First-principles data

Crystal  Symmetry  System  Functional  Remark  Result  experiment
YOs₂  Fd-3m, cubic  -  PET-OMat-S (machine-learned potential)  -  energy of formation -0.29 eV/atom  YOs2 (P63/mmc): formation enthalpy = -74.4 kJ/mol (powder, direct synthesis calorimetry at 1473 K)
ScTiPd₆  P4/mmm, tetragonal  -  PET-OMat-S (machine-learned potential)  -  energy of formation -0.77 eV/atom  -
InHOSe  P2₁/m, monoclinic  -  DFT (r2SCAN)  -  elastic Debye temperature 218.7 K  -
CdI₃  C2, monoclinic  +0.8% biaxial strain in the (100) plane  mBEEF  -  calculated band gap 2.36 eV  -
ZnSnAs₂  Fdd2, orthorhombic  -  DFT (r2SCAN)  -  calculated band gap 0.32 eV  ZnSnAs2 (sphalerite): band gap = 0.7 eV (298 K, high-temperature form, approximate)
Li₈Sn  I4/mmm, tetragonal  -  PET-OMat-S (machine-learned potential)  -  shear modulus (Hill average) 7.90 GPa; Young's modulus (Hill average) 20.83 GPa; elastic constant C11 43.69 GPa; elastic constant C12 0.92 GPa; elastic constant C13 9.89 GPa; elastic constant C33 45.06 GPa  -
Cr₇S₈  C2/m, monoclinic  -  hybrid DFT (HSE06)  not the ground state  largest spin moment on one atom 3.286 μB  -
MnCoSn  I4mm, tetragonal  -  LDA (VWN)  -  net moment 1.46 μB/atom  MnCoSn (Ni2In type, P63/mmc): saturation moment per atom = 0.7 μB
Ba₃La₆CoCu₂  P-31m, trigonal  P-31m order with 33% unlike pairs  DFT (r2SCAN)  -  density of states within about 0.4 eV of the Fermi level 1.487 states/eV per atom; energy relative to the P-31m order with 67% unlike pairs 11.16 meV/atom  -
TiMoAl₆  C2/m, monoclinic  -  DFT (PBEsol)  -  energy of formation -0.37 eV/atom  -
CoNi₃Si₄  R3, rhombohedral  +2% biaxial strain in the (11-20) plane  DFT (PBEsol)  -  density of states within about 0.2 eV of the Fermi level 0.305 states/eV per atom; energy relative to the unstrained cell 8.613 meV/atom; mean in-plane stress, positive in tension 6.098 GPa  -
CoFe5  Amm2  -  PET-OMat-S (machine-learned potential)  -  volume 10.4 Å³/atom  -
TiMoS3Se  R3m  -  rVV10  without LO-TO splitting  top optical phonon 397 cm-1  -
SrPd₅Ge₂  Immm, orthorhombic  -  DFT (PBEsol)  -  volume 17.4 Å³/atom  -
Pt16BiSb  C2/m  -  DFT (r2SCAN)  -  elastic Debye temperature 196.8 K  -
BeHg₃S₂Se₂  R3m, rhombohedral  -  HLE16  -  calculated smallest direct gap 0.581 eV  -
orthorhombic CsPbBr₃  -  -1.6% uniaxial strain along [010]  rSCAN  -  median energy of the optical transitions 6.363 eV  -
SiSe₂  Pa-3, cubic  -  r2SCAN+D3(BJ)  -  energy of formation -0.01 eV/atom  SiSe2 (Ibam): formation enthalpy = -180 kJ/mol (298 K, thermochemical tables)
stannite Cu₂HgSiTe₄  I-42m, tetragonal  at 2 GPa  DFT (r2SCAN)  -  volume 27.1 Å³/atom  -
Ca₂MnWO₆  P2₁/c, monoclinic  -  DFT (PBEsol)  -  volume 11.8 Å³/atom  -
Ba2Mo2CO5  P4/mmm  -  hybrid DFT (HSE06)  -  bulk modulus 188 GPa  -
TaNb₂Mo₃  P2/m, monoclinic  -  PET-MAD-S 1.6 (machine-learned potential)  -  shear modulus (Hill average) 61.44 GPa; Young's modulus (Hill average) 162.4 GPa; Poisson's ratio (Hill average) 0.321; longitudinal speed of sound in a polycrystal 4.652 km/s; transverse speed of sound in a polycrystal 2.386 km/s; elastic Debye temperature 310.8 K  -
SrAuNi₄  P-6m2, hexagonal  -  OFR2  -  calculated band gap 0.00 eV  -
TiCr2AlC2  P63/mmc  -1% uniaxial strain along [0001]  DFT (PBEsol)  -  net moment 0.25 μB/atom  -
ordered Cd₀.₅Hg₀.₂₅Zn₀.₂₅Te  Cm, monoclinic  -  DFT (PBEsol)  -  mean electron mass 0.03 m_e  -
W₂MoS₅Te  P3m1, trigonal  -  sX-LDA  -  calculated band gap 0.55 eV  -
Co₃Zn₄  R-3m, rhombohedral  on the lattice of Ir3Zn4  DFT (LDA)  doubtful: a control may not isolate what it is meant to, or may not be quite as described  density of states within about 0.2 eV of the Fermi level 1.474 states/eV per atom; spin polarisation near the Fermi level -62.74 %; largest spin moment on one atom 1.150 μB  -
PtTe₂  Pa-3, cubic  -  rev-vdW-DF2  -  energy relative to the octahedral (1T) structure 131.6 meV/atom  -
CCl₃F₃Ge  C2/m, monoclinic  +3% uniaxial strain along [100]  GW (G0W0 from r2SCAN)  -  calculated smallest direct gap 8.818 eV  -
Ta3Ag2  I4/mmm  on the lattice of Ta3Cu2  hybrid DFT (HSE06)  -  density of states within about 0.2 eV of the Fermi level 0.424 states/eV per atom  -
NaTlRuF₆  F-43m, cubic  -  DFT (PBEsol)  doubtful: the average over energy may be far from the value at the Fermi level itself, and can even change the other way  density of states within about 0.2 eV of the Fermi level 0.841 states/eV per atom  -
YAgAl  C2/m, monoclinic  -  DFT (r2SCAN)  -  density of states within about 0.2 eV of the Fermi level 0.503 states/eV per atom; shear modulus (Hill average) 41.73 GPa; Young's modulus (Hill average) 106.8 GPa; energy relative to the Imm2 structure 27.46 meV/atom; Poisson's ratio (Hill average) 0.280; longitudinal speed of sound in a polycrystal 4.869 km/s  -